First-principles data

Experimentally, CaS (Fm-3m) has a band gap of 4.41 eV.
Task: estimate the GW (G₀W₀@PBE) result for rock-salt CaS.
Answer: theoretical band gap 4.13 eV

Task: estimate the DFT-PBE result for In3PAs2 (Imm2).
Answer: formation energy -0.25 eV/atom

Q: What does DFT-PBE give for hexagonal Ta₃S₄ (P6₃/m)?
A: The density is 8.233 g/cm³, the mean distance to the nearest neighbour is 2.486 Å, the lattice constant a is 9.677 Å, the lattice constant c is 3.338 Å and the mean distance from the Ta site to its 8 nearest neighbours is 2.619 Å.

Task: estimate the DFT-PBE result for tetragonal Cs₂IBr (P4/mmm).
Answer: elastic Debye temperature 106.9 K

Q: What does DFT (LDA) give for L11 PtCu (R3̄m)?
A: The volume is 13.0 Å³/atom.

Experimentally, ZnTe (F-43m) has a volume of 28.08 Å³/atom (diffraction).
Task: estimate the rSCAN result for zinc-blende ZnTe.
Answer: volume 28.6 Å³/atom

Measurements on unstrained TaIr3 (Pm-3m) find a volume of 14.70 Å³/atom (diffraction).
Q: What does CHGNet 0.3.0 (machine-learned potential) give for L12 TaIr₃ (Pm3̄m) (+1.5% isotropic strain within the (001) plane)?
A: The volume is 15.2 Å³/atom.

Q: What does MACE-MPA-0 (machine-learned potential) give for Ga2AlSbAs2 (Pm)?
A: The formation energy is -0.30 eV/atom.

Q: What does PET-OMat-S (machine-learned potential) give for cubic VPtSi (F4̄3m)?
A: The formation energy is -0.46 eV/atom.

Task: estimate the DFT (LDA) result for hexagonal AlPN₂ (P6̄m2).
Answer: formation energy -0.26 eV/atom

Q: What does DFT (r2SCAN) give for monoclinic Ag₄PdCuSn₂ (Pm) (-1.5% isotropic strain within the (001) plane)?
A: The density of states within about 0.2 eV of the Fermi level is 0.291 states/eV per atom.

Q: What does DFT-PBEsol give for orthorhombic W₃MoRu₂ (Amm2)?
A: The lattice constant a is 3.868 Å, the lattice constant b is 3.871 Å, the lattice constant c is 12.01 Å, the density is 15.69 g/cm³, the mean distance to the nearest neighbour is 2.691 Å and the shortest distance from Ru to its first shell of neighbours is 2.691 Å.

Q: What does GLLB-SC give for 3R-CuInO₂ (-1% isotropic strain within the (0001) plane)?
A: The theoretical band gap is 1.57 eV.

Task: estimate the PW91 result for Pb6O (P-31c).
Answer: density of states within about 0.4 eV of the Fermi level 0.454 states/eV per atom

Task: estimate the DFT (r2SCAN) result for tetragonal Al₃InN₄ (I4/mmm) (ε_[001] = +2.4%, uniaxial).
Answer: volume 9.6 Å³/atom

Q: What does DFT (r2SCAN) give for CoAl3 (P4/mmm) (+2.4% uniaxial strain along [100])?
A: The density of states within about 0.2 eV of the Fermi level is 0.438 states/eV per atom, the mean Fermi velocity is 5.795 10⁵ m/s, the energy relative to the unstrained cell is 5.001 meV/atom and the uniaxial stress, positive in tension is 4.670 GPa.

Task: estimate the DFT-PBEsol result for NiCu3 (Pm-3m).
Answer: lowest optical phonon at the zone centre (negative if imaginary) 187.2 cm⁻¹

Task: estimate the PBE0@PBE result for KLiTaNbO6 (R3).
Answer: theoretical smallest direct gap 5.196 eV

Q: What does DFT-PBE give for monoclinic Cd₃In₂SnO₈ (Cm) (remark: doubtful: it includes the strain energy of another functional's geometry)?
A: The formation energy is -1.28 eV/atom.

Task: estimate the DFT-PBE result for a sheet of Sn3V2O8 (+3.6% biaxial strain in its plane).
Answer: electron affinity 3.49 eV

Q: What does PET-OMAD-S (machine-learned potential) give for In6Se7 (P21/m)?
A: The shear modulus (Hill average) is 16.85 GPa, the Young's modulus (Hill average) is 43.97 GPa, the Poisson's ratio (Hill average) is 0.304, the longitudinal speed of sound in a polycrystal is 3.092 km/s, the transverse speed of sound in a polycrystal is 1.640 km/s and the elastic Debye temperature is 185.8 K.

Task: estimate the PET-MAD-S 1.6 (machine-learned potential) result for orthorhombic KLaTi₂O₆ (Pmm2).
Answer: volume 11.9 Å³/atom

Task: estimate the DFT-PBEsol result for rhombohedral Bi₂FeAlO₆ (R3̄).
Answer: largest spin moment on one atom 3.942 μB

Experimentally, unstrained Ir (fcc, Fm-3m) has a band gap of 0 eV (a metal, no gap).
Q: What does DFT-PBEsol give for hcp Ir (P63/mmc) (-3% biaxial strain in the (11-20) plane)?
A: The theoretical band gap is 0.00 eV.